DFT results

* monoclinic ScIrSbTe$_5$ (P2$_1$/m, No. 11): r2SCAN+rVV10 crystallographic density D$_x$ 7.22 g/cm^3, E$_{compound}$ − E$_{competing}$ phases 50 meV/atom, cohesive energy of the solid 3.97 eV atom⁻¹, Fermi-level density of states 0.25 per eV per atom
* monoclinic Nb$_6$C$_5$, treated as non-magnetic: r2SCAN cell volume per atom 12 A^3/atom; vs observed: Nb6C5 (C2/m): volume = 12.00 Å³/atom (diffraction)
* hexagonal Y$_3$Co$_{13}$B$_2$ (P6/mmm, No. 191): r2SCAN ΔH$_f$ -0.2 eV atom⁻¹
* orthorhombic SrHo$_2$O$_4$ (Pnma, No. 62): r2SCAN+rVV10 cell volume per atom 14 A^3/atom
* orthorhombic Ti$_2$NbAl$_2$ (Pnma, No. 62): r2SCAN magnetic moment per atom 0.0 μ_B/atom
* cubic Ba$_2$ZrPoO$_6$ (Fm$\bar{3}$m, No. 225): r2SCAN bulk modulus K 144 GPa
* orthorhombic VRuRhIr (Pmmm, No. 47): r2SCAN rigidity modulus 184 GPa, Young's modulus of elasticity 460 GPa
* Al3O4 (P21/c): r2SCAN ΔH$_f$ -3.1 eV atom⁻¹